{"compound": "Cd2Os2O7", "space_group": "Fd-3m, No. 227", "method": "WC", "density of states within about 0.4 eV of the Fermi level [states/eV per atom]": 0.546}
{"compound": "Li4Rh2ZnPb", "space_group": "R3m, No. 160", "method": "DFT (PBE)", "volume [Å³/atom]": 15.0}
{"compound": "TiW2Al", "space_group": "Fm-3m, No. 225", "method": "MACE-MPA-0 (machine-learned potential)", "remark": "doubtful: the cell is unstable against strain in DFT", "elastic constant C11 [GPa]": 128.4, "elastic constant C12 [GPa]": 182.3, "elastic constant C44 [GPa]": 71.35}
{"compound": "Sr6CGeO2", "space_group": "Imm2", "method": "DFT (PBEsol)", "electron effective mass [m_e]": 0.23}
{"compound": "Ba2ZrTiO6", "space_group": "P4mm", "method": "DFT (PBEsol)", "lowest optical phonon at the zone centre (negative if imaginary) [cm⁻¹]": 90.11, "mean electronic relative permittivity": 5.363, "long-wavelength refractive index (mean over directions)": 2.316, "birefringence (extraordinary less ordinary index)": -0.089}
{"compound": "Zr3Si4C3Ge4", "space_group": "R3m, No. 160", "method": "rVV10", "formation energy [eV/atom]": 0.20}
{"compound": "ScGaAl2O6", "space_group": "R3", "system": "+3% biaxial strain in the (0001) plane", "method": "DFT (PBE)", "strain normal to the (0001) plane [%]": -1.893}
{"compound": "MoAs", "space_group": "P63/mmc, No. 194", "method": "revTPSS", "calculated band gap [eV]": 0.00}
{"compound": "ThO2", "space_group": "Fm-3m", "system": "+3.6% shear strain between [001] and [110]", "method": "LAK", "energy relative to the unstrained cell [meV/atom]": 4.143, "shear stress [GPa]": 2.446}
{"compound": "HfZr2Nb2N5", "space_group": "R3m, No. 160", "method": "DFT (PBE)", "volume [Å³/atom]": 11.5}
{"compound": "TiO2", "space_group": "C2/c, No. 15", "method": "HSE06 hybrid DFT", "calculated band gap [eV]": 5.23, "experimental value": "TiO2 (phase not stated): band gap 3.0 eV (bulk)"}
{"compound": "W3GeSi5", "space_group": "Fmm2, No. 42", "method": "PET-MAD-S 1.6 (machine-learned potential)", "volume [Å³/atom]": 13.6}
{"compound": "CoPtNi2Al4", "space_group": "I4/mmm, No. 139", "method": "DFT (PBE)", "volume [Å³/atom]": 12.8}
{"compound": "Ga2InN3", "space_group": "R3, No. 146", "method": "AM05", "volume [Å³/atom]": 12.9}
{"compound": "NaInO2", "space_group": "R-3m", "system": "+2.4% biaxial strain in the (0001) plane, other dimensions held", "method": "HSE06@PBE", "calculated band gap [eV]": 3.01, "experimental value": "unstrained NaInO2 (R-3m): band gap 3.9 eV (powder)"}
{"compound": "Ge3Si5", "space_group": "Pmm2, No. 25", "system": "+4.5% biaxial strain parallel to (001), zero out-of-plane strain", "method": "GFN1-xTB (tight binding)", "lowest optical phonon at the zone centre (negative if imaginary) [cm⁻¹]": 85.13}
{"compound": "TaNb3N4", "space_group": "Pmm2, No. 25", "system": "-3% biaxial strain parallel to (001), zero out-of-plane strain", "method": "DFT (PBE)", "remark": "doubtful", "energy relative to the unstrained cell [meV/atom]": 50.65}
{"compound": "B1-MoN", "method": "PBE+D2", "remark": "doubtful: it includes the strain energy of another functional's geometry", "energy relative to the P63/mmc structure [meV/atom]": 363.5}
{"compound": "t-HfO2", "system": "+3% biaxial strain parallel to (001), zero out-of-plane strain", "method": "DFT-LDA", "calculated smallest direct gap [eV]": 4.211, "experimental value": "unstrained HfO2 (monoclinic, P21/c): smallest direct gap 5.61 eV (powder, 300 K, diffuse reflectance)"}
{"compound": "LiInTaP3", "space_group": "Ama2, No. 40", "method": "r2SCAN meta-GGA", "formation energy [eV/atom]": -0.28}
{"compound": "Li2BiNbO6", "space_group": "R3, No. 146", "method": "DFT (PBE)", "remark": "without LO-TO splitting", "highest zone-center phonon [cm-1]": 726}
{"compound": "BaHf2O5", "space_group": "C2/m, No. 12", "system": "ε = +2.25% along [010], all other strain components zero", "method": "HSE06@PBE", "calculated band gap [eV]": 5.04}
{"compound": "Ba2GeMoO6", "space_group": "P4/mmm, No. 123", "method": "DFT (PBEsol)", "density of states within about 0.2 eV of the Fermi level [states/eV per atom]": 0.395, "largest spin moment on one atom [μB]": 0.000}
{"compound": "Sb2Te3", "system": "sheet, -3% biaxial strain in its plane", "method": "PBE+D3(BJ)", "calculated band gap [eV]": 0.83}
{"compound": "K2TaVO6", "space_group": "Amm2, No. 38", "method": "PBE+U", "calculated band gap [eV]": 2.13}
{"compound": "Ti3InN4", "space_group": "Pm-3m, No. 221", "method": "DFT-LDA", "lowest optical phonon at the zone centre (negative if imaginary) [cm⁻¹]": 138.9}
{"compound": "SrFe2TiO6", "space_group": "R3, No. 146", "method": "DFT (PBEsol)", "volume [Å³/atom]": 11.0}
{"compound": "Co3NiSi8", "space_group": "C2/m, No. 12", "system": "[001] axis strained uniaxially by -2.4%", "method": "DFT (PBE)", "lattice constant a [Å]": 12.73, "lattice constant b [Å]": 3.840, "lattice constant c [Å]": 6.426, "density [g/cm³]": 4.947, "mean distance to the nearest neighbour [Å]": 2.307, "shortest distance from Ni to its first shell of neighbours [Å]": 2.341}
{"compound": "Pb3ZrTi2O9", "space_group": "Pmm2, No. 25", "system": "biaxially strained by -1% in the (001) plane", "method": "PET-MAD-S 1.6 (machine-learned potential)", "volume [Å³/atom]": 13.5}
{"compound": "FeTeSe", "space_group": "Pmn21, No. 31", "method": "DFT (PBEsol)", "bulk modulus [GPa]": 122}
{"compound": "Os", "space_group": "P63/mmc, No. 194", "system": "biaxially strained by +1% in the (11-20) plane", "method": "SevenNet-l3i5 (machine-learned potential)", "lowest optical phonon at the zone centre (negative if imaginary) [cm⁻¹]": 112.5}
{"compound": "GaP", "space_group": "R-3m", "system": "at 12 GPa", "method": "HSE06@PBE", "calculated band gap [eV]": 1.28, "experimental value": "GaP (phase not stated) at ambient pressure: band gap 2.24 eV (indirect, approximate)"}